Calculated properties

We ran WC on MgMo2Se4 (space group Fd-3m) (remark: not the ground state) and found that its net magnetic moment μ is 0.80 Bohr magnetons per atom.
When ordered Hf0.75Ti0.25RhP (space group P-43m, cubic) (fixed Hf3TiRh4As4 cell) is calculated with DFT (PBEsol), the minimum optical phonon frequency ω_min at the Γ point (imaginary modes negative) is 103.3 1/cm.
We ran rVV10 on MnPtSe4 (space group P2/m, monoclinic) (remark: not the ground state) and found that its computed band gap is 0.00 eV.
We ran PBE0 on AgCuAlGaTe4 (space group I-4) and found that its computed band gap is 1.60 eV.
We ran r²SCANh on ordered SrTa0.5Nb0.5F7 (space group Pm, monoclinic) (biaxial ε∥ = +0.75%, (001) plane) and found that its computed band gap is 6.49 eV.
When antiperovskite Ca3SnO (space group Pm-3m) (+1.5% biaxial strain in the (110) plane) is calculated with DFT-LDA, the V/N is 21.7 Å3/atom. Experiment gives unstrained Ca3SnO (Pm-3m) a volume of 22.59 Å³/atom (diffraction).
When PbCdCu2S4 (space group I-42m, tetragonal) (fixed Cu2CdGeS4 cell) is calculated with r2SCAN meta-GGA, the computed band gap is 0.00 eV.
We ran DFT-LDA on W2Mo2GeSi7 (space group P4mm) and found that its V/N is 13.4 Å3/atom.
When SnGeC (space group F222, orthorhombic) is calculated with r2SCAN meta-GGA, the average DOS within approximately ±0.4 eV of the Fermi level is 0.332 states/eV per atom and the highest phonon frequency at q = 0 for the cell used in the calculation is 656.7 1/cm.
We ran DFT-LDA on ZrBaN2 (space group I-42d, tetragonal) and found that its computed band gap is 2.13 eV. Experiment gives ZrBaN2 (P4/nmm) a band gap of 1.97 eV (polycrystal, optical absorption edge).
When AuAg5 (space group Pmmm, orthorhombic) is calculated with DFT (PBEsol), the minimum optical phonon frequency ω_min at the Γ point (imaginary modes negative) is 47.20 1/cm.
When Cd2MgS3 (space group I-4m2, tetragonal) is calculated with PET-OMAD-S (machine-learned potential), the V/N is 24.0 Å3/atom.
When GaYCO (space group R-3m, rhombohedral) is calculated with DFT (PBEsol), the minimum optical phonon frequency ω_min at the Γ point (imaginary modes negative) is 88.11 1/cm, the average ε∞ is 8.357 and the n∞ (orientational average) is 2.891.
When ordered CuIn0.5Al0.5S2 (space group I-42m, tetragonal) is calculated with r²SCAN+D3(BJ)-ATM, the minimum optical phonon frequency ω_min at the Γ point (imaginary modes negative) is 72.83 1/cm.
We ran B3PW91 on GaYBAs3 (space group C222_1, orthorhombic) and found that its computed band gap is 1.15 eV.
When InTi3 (space group I4/mmm, tetragonal) (uniaxial strain ε = -1% along [001]) is calculated with v2-sregTM, the average DOS within approximately ±0.2 eV of the Fermi level is 0.893 states/eV per atom and the Fermi velocity averaged over the Fermi surface is 2.443 10⁵ m/s.
We ran r2SCAN meta-GGA on Zn3BeSeTeS2 (space group Pmm2, orthorhombic) and found that its highest phonon frequency at q = 0 for the cell used in the calculation is 496.8 1/cm and its BeZn3SeTe3–BeZn3SeS3 mixing energy (Pmm2 endmembers as reference) is 37.93 meV/atom.
When CdPb2I6 (space group P-31m, trigonal) is calculated with PET-OMAD-S+D3(BJ) (machine-learned potential), the minimum optical phonon frequency ω_min at the Γ point (imaginary modes negative) is 10.87 1/cm.
When Ca4PI5 (space group C2/m, monoclinic) is calculated with DFT (PBEsol), the computed band gap is 1.97 eV.
When Rb2Mg2PBi (space group P4mm, tetragonal) (fixed K2Mg2PBi cell) is calculated with r2SCAN meta-GGA, the mean NN distance is 3.009 Å and the average distance from the Rb site to its first coordination shell is 3.709 Å.
When ordered K0.5Li0.5TlO (space group Cm, monoclinic) is calculated with r2SCAN meta-GGA (remark: without LO-TO splitting), the maximum zone-center phonon frequency (no LO-TO splitting) is 443 1/cm.
We ran BLYP on NbIr2 (space group I4/mmm) and found that its V/N is 16.7 Å3/atom.
When Ti3Si (space group Pm-3n) (on the lattice of V3Si) is calculated with r²SCAN-L, the average DOS within approximately ±0.2 eV of the Fermi level is 1.199 states/eV per atom.
We ran r2SCAN meta-GGA on LiRbSe (space group P4/nmm, tetragonal) and found that its theoretical density is 3.574 g/cc, its mean NN distance is 2.926 Å, its lattice constant a is 4.602 Å, its c is 7.521 Å and its average distance from the Rb site to its 9 nearest neighbors is 3.471 Å.
When ZnSrOTe (space group P6_3mc, hexagonal) is calculated with r2SCAN meta-GGA (remark: without LO-TO splitting), the maximum zone-center phonon frequency (no LO-TO splitting) is 585 1/cm.
When L12 Ni3Pt (space group Pm-3m, cubic) is calculated with r²SCAN+rVV10, the average DOS within approximately ±0.2 eV of the Fermi level is 1.216 states/eV per atom, the Fermi velocity averaged over the Fermi surface is 3.019 10⁵ m/s, the spin polarization ratio near the Fermi energy is -74.56 % and the largest on-site spin moment is 0.874 Bohr magnetons.
We ran DFT (PBEsol) on PtCuIr2 (space group Fm-3m, cubic) and found that its V/N is 13.9 Å3/atom.
We ran PET-MAD-S 1.6 (machine-learned potential) on Fr2ZnTe2 (space group Ibam) and found that its G_VRH is 8.34 GPa, its E_Hill is 20.24 GPa, its isotropic Poisson ratio (VRH) is 0.214, its aggregate compressional wave velocity VP is 2.019 km s⁻¹, its polycrystalline shear wave velocity is 1.218 km s⁻¹ and its ΘD (elastic) is 112.5 K.
We ran HSE06+D3(BJ) on 1T-SiTe2 (space group P-3m1, trigonal) (uniaxially strained by +2% along [11-20], zero transverse strain) (remark: doubtful) and found that its average DOS within approximately ±0.2 eV of the Fermi level is 0.316 states/eV per atom.
We ran PET-OMAD-S (machine-learned potential) on Nb4N3 (space group Cmmm, orthorhombic) and found that its formation enthalpy is -1.16 eV/atom.
When HgRbF (space group P4/nmm, tetragonal) is calculated with SCAN, the V/N is 26.1 Å3/atom.
We ran SevenNet-l3i5 (machine-learned potential) on CdAs2PbO6 (space group R3, rhombohedral) and found that its formation enthalpy is -1.05 eV/atom.